crystal, symmetry, system, functional, volume [Å³ per atom], lab value
ordered Hf0.5Ti0.5O2, "P-4m2, no. 115", -, PBE, 10.7, -
half-Heusler MnPtSb, -, -, MACE-MPA-0 (machine-learned potential), 20.4, volume 19.86 Å³/atom (diffraction)
alpha-WO3, "P4/nmm, no. 129", -, r2SCAN+rVV10, 13.9, volume 13.83 Å³/atom (diffraction)
CdMgS2, P3m1, -, PBEsol, 23.7, -
Al2Cu3Pt3, "R-3m, no. 166", -, PET-OMat-S (machine-learned potential), 14.4, -
Sn4As3, "R-3m, no. 166", -, PBE, 26.6, volume 24.76 Å³/atom (diffraction)
HfMg, P-6m2, -, MS2, 21.2, -
L12 Al3Sc, -, at 12 gigapascals, PBEsol, 15.2, -
Ta6NiZn, Pm-3, -, PBE, 16.9, -
EuScMn4P4, P2/m, -, SevenNet-0 (machine-learned potential), 16.0, -
Na2H3CO4F, "P21/m, no. 11", "(010) biaxial strain, ε = +1%", r²SCAN, 9.7, -
MoW2NbSe8, "Pmm2, no. 25", "(010) biaxial strain, ε = +0.75%", r2SCAN+D3(BJ), 21.1, -